DFT results

Measurements on AlN (P63mc) find a volume of 10.43 Å³/atom (diffraction). With DFT (r2SCAN), we obtain for aluminum nitride (F-43m) a mean atomic volume of 10.5 Å^3/atom.
With GFN1-xTB (tight binding), we obtain for Mo2S3Se (P-6m2) (P-6m2 order with 15% unlike pairs) (remark: doubtful: it relaxed to a cell whose proportions differ from the given one's by over 8%) a mean atomic volume of 18.4 Å^3/atom.
With DFT-PBEsol, we obtain for Ni2Au2In3Sn3 (P3m1) a mean atomic volume of 20.5 Å^3/atom.
With MACE-MPA-0+D3(BJ) (machine-learned potential), we obtain for In3AlGa2P3As3 (P31m) (P31m order with 33% unlike pairs) a mean atomic volume of 24.3 Å^3/atom.
With MACE-MPA-0 (machine-learned potential), we obtain for divanadium pentasulfide (Cmmm) (at 1.5 GPa) a mean atomic volume of 21.1 Å^3/atom.
Calculations on Cs2Cd2Cl3Br3 (P-6m2) (+1% biaxial strain in the (10-10) plane) with PET-OMAD-S (machine-learned potential) yield a mean atomic volume of 32.4 Å^3/atom.
Measurements on unstrained Na2ZnSi2O6 (Fdd2) find a volume of 12.87 Å³/atom (diffraction). Calculations on Na2ZnSi2O6 (Fdd2) (+1.5% uniaxial strain along [010]) with DFT-PBE yield a mean atomic volume of 13.5 Å^3/atom.
Experimentally, CrN (Fm-3m) has a volume of 8.92 Å³/atom (diffraction). Calculations on chromium mononitride (I4/mmm) with DFT-PBE yield a mean atomic volume of 8.8 Å^3/atom.
When unstrained FeWO4 (P2/c) is measured, the volume is 11.13 Å³/atom (diffraction). Calculations on ferberite (iron(II) tungstate) (+0.8% uniaxial strain along [001]) with PET-OMat-S (machine-learned potential) yield a mean atomic volume of 11.9 Å^3/atom.
As measured, unstrained MoN (P63mc) has a volume of 10.01 Å³/atom (diffraction). Calculations on NiAs-type MoN (P63/mmc) (+2.25% uniaxial strain along [0001]) with DFT-PBEsol yield a mean atomic volume of 9.9 Å^3/atom.
With DFT-PBEsol, we obtain for SrZrNi4P4 (C2/m) a mean atomic volume of 13.7 Å^3/atom.
With DFT-PBEsol, we obtain for Sr2CeWS6 (P4/mmm) a mean atomic volume of 24.4 Å^3/atom.
With rigid-ion Morse (force field), we obtain for TiGeO4 (Cmmm) a mean atomic volume of 9.9 Å^3/atom.
Experimentally, NbC (Fm-3m) has a volume of 11.16 Å³/atom (diffraction). With DFT (r2SCAN), we obtain for rock-salt niobium(IV) carbide a mean atomic volume of 11.2 Å^3/atom.
Measurements on unstrained PbTiO3 (P4mm) find a volume of 12.63 Å³/atom (diffraction). Calculations on tetragonal lead titanium oxide (P4mm) (+0.8% uniaxial strain along [001]) with DFT-PBE yield a mean atomic volume of 14.1 Å^3/atom.
Calculations on GeSn3O8 (C2/m) with MACE-MPA-0 (machine-learned potential) yield a mean atomic volume of 11.8 Å^3/atom.